We ran PBEsol on NbSi<sub>3</sub>C<sub>4</sub> [P-4m2, no. 115] and found that its c<sub>33</sub> is 343.2 GPa, its c<sub>44</sub> is 95.00 GPa, its Poisson's ratio (Voigt–Reuss–Hill average) is 0.305, its longitudinal wave speed c<sub>L</sub> in a polycrystal is 8.991 km/s, its polycrystalline transverse sound velocity is 4.760 km/s and its Debye temperature from elastic constants is 706.6 K. We ran PBEsol on delafossite CuGaO2 [R-3m] and found that its c<sub>33</sub> is 499.4 GPa, its c<sub>44</sub> is 31.10 GPa, its Poisson's ratio (Voigt–Reuss–Hill average) is 0.334, its longitudinal wave speed c<sub>L</sub> in a polycrystal is 6.312 km/s, its polycrystalline transverse sound velocity is 3.150 km/s and its Debye temperature from elastic constants is 474.6 K. We ran PBEsol on InGaAlAs<sub>3</sub> [P3m1, no. 156] and found that its c<sub>33</sub> is 129.6 GPa, its c<sub>44</sub> is 30.87 GPa, its Poisson's ratio (Voigt–Reuss–Hill average) is 0.271, its Vickers hardness (empirical model) is 5.287 GPa, its longitudinal wave speed c<sub>L</sub> in a polycrystal is 4.758 km/s and its polycrystalline transverse sound velocity is 2.668 km/s. When lithium bismuthate [R3c, no. 161] is calculated with LDA, the c<sub>33</sub> is 155.6 GPa, the c<sub>44</sub> is 77.33 GPa, the Poisson's ratio (Voigt–Reuss–Hill average) is 0.226, the longitudinal wave speed c<sub>L</sub> in a polycrystal is 4.870 km/s, the polycrystalline transverse sound velocity is 2.898 km/s and the Debye temperature from elastic constants is 423.9 K. When InAlN2 [P3m1] is calculated with PBEsol, the c<sub>33</sub> is 333.1 GPa and the c<sub>44</sub> is 62.37 GPa. We ran PBE+D3(BJ) on 1T-tin diselenide and found that its c<sub>33</sub> is 31.14 GPa, its c<sub>44</sub> is 10.85 GPa and its Poisson's ratio (Voigt–Reuss–Hill average) is 0.260. When hexagonal boron nitride (3 GPa) is calculated with rev-vdW-DF2, the c<sub>33</sub> is 67.31 GPa, the c<sub>44</sub> is 6.74 GPa and the Poisson's ratio (Voigt–Reuss–Hill average) is 0.239. As measured, BN (hexagonal (h-BN), P63/mmc) at ambient pressure has a Poisson's ratio of 0.3. As measured, BN (hexagonal layered, P63/mmc) at ambient pressure has a C44 of 7.7 GPa (inelastic x-ray scattering). As measured, BN (hexagonal, P63/mmc) at ambient pressure has a C33 of 18.7 GPa (pyrolytic). When potassium metaantimonate [R-3, no. 148] is calculated with LDA, the c<sub>33</sub> is 100.4 GPa, the c<sub>44</sub> is 26.94 GPa, the Poisson's ratio (Voigt–Reuss–Hill average) is 0.301, the longitudinal wave speed c<sub>L</sub> in a polycrystal is 5.273 km/s, the polycrystalline transverse sound velocity is 2.813 km/s and the Debye temperature from elastic constants is 378.7 K.